Benchmark for C10H6O4N4 (Fmmm)

Volume. In the lab it is 9.86 Å³/atom (293 K, diffraction). Calculations give 9.658 Å³/atom with PET-MAD-S 1.6+D3(BJ) (machine-learned potential), 9.197 Å³/atom with vdW-DF3-opt1, 9.409 Å³/atom with r2SCAN+D3(BJ), 9.564 Å³/atom with rVV10, 9.709 Å³/atom with HSE06+D3(BJ), 8.827 Å³/atom with DFT-LDA, 9.499 Å³/atom with r2SCAN+D3(BJ)-ATM and 9.29 Å³/atom with r2SCAN+rVV10.